[DFT-LDA] orthorhombic AgCu3 (Pmmm, No. 47): atomic volume = 12.3 A^3/atom
[DFT (PBEsol)] LaBiAl2O6 (Imm2): bulk modulus K = 183 GPa
[DFT (PBEsol)] cubic AuInTi (F-43m, No. 216): bulk modulus K = 120 GPa
[DFT (PBEsol)] cubic Li2NaP (Fm-3m, No. 225): calculated E_gap = 1.35 eV
[DFT-LDA] 3R-molybdenum(IV) selenide, under uniaxial strain of +0.75% in the [11-20] direction: calculated E_gap = 0.80 eV; vs experiment: MoSe2 (R3m): optical gap 1.54 eV (nanostructure, 1 layer, photoluminescence)
[HSE06 hybrid DFT] monoclinic GeMg2N4Sn (Pc, No. 7): calculated E_gap = 3.06 eV
[PET-MAD-S 1.6 (machine-learned potential)] orthorhombic BaLiSScSe2 (Cmcm, No. 63): atomic volume = 23.6 A^3/atom
[r2SCAN meta-GGA] BiTeF (P63mc), +1% biaxial strain in the (0001) plane: low-frequency dielectric constant = 48.8